First-principles data

1. HgZnSeTe (P3m1), Br substituting for Te, 1 in 9: GGA-PBEsol unit-cell parameter a 4.258 angstrom, lattice constant c 7.206 angstrom, average bond length at the dopant site (4 nearest neighbors) 2.906 angstrom, per-atom volume change ΔV/V_0 -0.181 %
2. In3GaTeSe3 (P3m1): r²SCAN+D3(BJ) unit-cell parameter a 8.062 angstrom, lattice constant c 16.96 angstrom
3. Mg2SSe (P-4m2): r²SCAN unit-cell parameter a 4.100 angstrom, lattice constant c 5.788 angstrom
4. tetragonal zirconium trialuminide: GGA-PBEsol unit-cell parameter a 3.985 angstrom, lattice constant c 17.18 angstrom, mass per unit volume 4.191 g/cm^3, mean nearest-neighbour distance 2.819 angstrom, minimum distance between any two atoms 2.818 angstrom; vs experiment: a = 4.007, c = 17.286 Å (D0_23), density 4.1 g/cm³ (tetragonal)
5. Ge7Si (Amm2), B-on-Si substitution, 1 in 4: GGA-PBEsol unit-cell parameter a 3.961 angstrom, lattice constant b 7.929 angstrom, lattice constant c 11.18 angstrom, average bond length at the dopant site (4 nearest neighbors) 2.139 angstrom, per-atom volume change ΔV/V_0 -2.711 %
6. CuPt-ordered InAlP2 (R3m): GGA-PBE unit-cell parameter a 4.049 angstrom, lattice constant c 19.88 angstrom, mass per unit volume 3.597 g/cm^3, mean nearest-neighbour distance 2.428 angstrom, minimum distance between any two atoms 2.370 angstrom
7. lead cadmium telluride (PbCdTe2) (R-3m), Fe-on-Pb substitution, 1 in 7: LDA unit-cell parameter a 4.309 angstrom, lattice constant c 20.99 angstrom, average bond length at the dopant site (6 nearest neighbors) 2.794 angstrom, per-atom volume change ΔV/V_0 -3.359 %
8. Li-Pd-Cd-In compound Li4PdCdIn2 (R3m): GGA-PBE unit-cell parameter a 4.650 angstrom, lattice constant c 22.93 angstrom
9. Cu3Au-type AuAg3, Ga-on-Au substitution, 1 in 8: r²SCAN unit-cell parameter a 4.108 angstrom, average bond length at the dopant site (12 nearest neighbors) 2.889 angstrom, per-atom volume change ΔV/V_0 -0.104 %
10. dibarium nitride (R-3m): GGA-PBEsol unit-cell parameter a 3.950 angstrom, lattice constant c 22.49 angstrom, mass per unit volume 4.733 g/cm^3, mean nearest-neighbour distance 2.724 angstrom, minimum distance between any two atoms 2.724 angstrom; vs experiment: a = 4.029, c = 22.425 Å (293 K, diffraction)
11. Zn3SSeTe (P3m1): GGA-PBE unit-cell parameter a 4.098 angstrom, lattice constant c 10.03 angstrom
12. In5P4As (R3m), Pb-on-In substitution (site 1 of 5), 5% Pb: LDA unit-cell parameter a 4.169 angstrom, lattice constant c 51.09 angstrom, average bond length at the dopant site (4 nearest neighbors) 2.685 angstrom, per-atom volume change ΔV/V_0 1.179 %
13. gallium aluminum oxide (Ga3AlO6) (R3), In-on-Al substitution, 1 in 4: GGA-PBE unit-cell parameter a 5.053 angstrom, lattice constant c 13.64 angstrom, average bond length at the dopant site (6 nearest neighbors) 2.149 angstrom, per-atom volume change ΔV/V_0 3.079 %
14. Ba2GeSi (Amm2): GGA-PBEsol unit-cell parameter a 4.168 angstrom, lattice constant b 4.984 angstrom, lattice constant c 11.98 angstrom
15. ZnTe (P6422), Bi substituting for Te, 1 in 12: GGA-PBEsol unit-cell parameter a 4.276 angstrom, lattice constant c 9.498 angstrom, average bond length at the dopant site (4 nearest neighbors) 2.658 angstrom, per-atom volume change ΔV/V_0 0.517 %
16. In2GaPSb2 (Imm2): GGA-PBE unit-cell parameter a 4.410 angstrom, lattice constant b 13.34 angstrom, lattice constant c 6.250 angstrom, mass per unit volume 5.181 g/cm^3, mean nearest-neighbour distance 2.600 angstrom, minimum distance between any two atoms 2.530 angstrom
17. indium aluminum arsenide (In2Al3As5) (Cm): GGA-PBEsol unit-cell parameter a 7.137 angstrom, lattice constant b 20.65 angstrom, lattice constant c 4.120 angstrom
18. Ga8As7Sb (Cm), In-on-Ga substitution (site 4 of 8), 1 in 24: GGA-PBEsol unit-cell parameter a 7.054 angstrom, lattice constant b 4.073 angstrom, lattice constant c 26.76 angstrom, average bond length at the dopant site (4 nearest neighbors) 2.605 angstrom, per-atom volume change ΔV/V_0 0.852 %
19. Si3Ge3N8 (Pm): GGA-PBEsol unit-cell parameter a 7.815 angstrom, lattice constant b 2.995 angstrom, lattice constant c 7.845 angstrom, mass per unit volume 4.313 g/cm^3, mean nearest-neighbour distance 1.762 angstrom, angle between the a and c axes of the conventional cell 119.7 degrees
20. scandium indium aluminum arsenide (ScInAl2As4) (P3m1): LDA unit-cell parameter a 4.102 angstrom, lattice constant c 27.27 angstrom
21. Cd2SeTe (P3m1): GGA-PBEsol unit-cell parameter a 4.448 angstrom, lattice constant c 7.279 angstrom, mass per unit volume 5.745 g/cm^3, mean nearest-neighbour distance 2.683 angstrom, minimum distance between any two atoms 2.637 angstrom
22. CoAuSi2 (Pmc21): GGA-PBE unit-cell parameter a 3.478 angstrom, lattice constant b 6.025 angstrom, lattice constant c 5.441 angstrom, mass per unit volume 9.092 g/cm^3, mean nearest-neighbour distance 2.323 angstrom, minimum distance between any two atoms 2.269 angstrom
23. SiGe3 (P-4m2): GGA-PBEsol unit-cell parameter a 3.963 angstrom, lattice constant c 5.604 angstrom
24. chromium titanium zirconium nitride (CrTiZrN3) (P3m1): GGA-PBE unit-cell parameter a 3.096 angstrom, lattice constant c 7.347 angstrom
25. D03 Fe3Ni: GGA-PBEsol unit-cell parameter a 5.627 angstrom
26. Ga4Al4P5As3 (Cm): r²SCAN unit-cell parameter a 25.70 angstrom, lattice constant b 3.920 angstrom, lattice constant c 6.786 angstrom
27. In2Ga2Se3Te (P3m1), Si-on-Ga substitution (site 2 of 2), 1 in 8: PBE+D3(BJ) unit-cell parameter a 3.980 angstrom, lattice constant c 16.31 angstrom, average bond length at the dopant site (4 nearest neighbors) 2.458 angstrom, per-atom volume change ΔV/V_0 0.133 %
28. B2 CoFe (Pm-3m): GGA-PBE unit-cell parameter a 2.845 angstrom, mass per unit volume 8.275 g/cm^3, mean nearest-neighbour distance 2.464 angstrom, average distance d_avg from Fe to the 8 nearest atoms 2.464 angstrom; vs experiment: a = 2.856 Å, density 8.23 g/cm³ (wairauite, calculated from X-ray cell)
29. ZrTiAl2Sb2 (F222), As substituting for Sb, 8.33% As: r²SCAN unit-cell parameter a 5.403 angstrom, lattice constant b 9.223 angstrom, lattice constant c 9.412 angstrom, average bond length at the dopant site (14 nearest neighbors) 3.119 angstrom, per-atom volume change ΔV/V_0 -1.131 %
30. Sn2GeSi (P3m1), Bi-on-Sn substitution (next to 4 Ge), 1 in 16: r²SCAN unit-cell parameter a 4.299 angstrom, lattice constant c 14.16 angstrom, average bond length at the dopant site (4 nearest neighbors) 2.769 angstrom, per-atom volume change ΔV/V_0 1.234 %
31. Fe-Co-Ni compound Fe5Co2Ni3 (P4/mmm): GGA-PBEsol unit-cell parameter a 2.478 angstrom, lattice constant c 17.54 angstrom
32. Na-In compound NaIn (Pm-3m): GGA-PBE unit-cell parameter a 3.793 angstrom, mass per unit volume 4.194 g/cm^3, mean nearest-neighbour distance 3.285 angstrom, minimum distance between any two atoms 3.285 angstrom; vs experiment: NaIn (B32, Fd-3m): density 4.7 g/cm³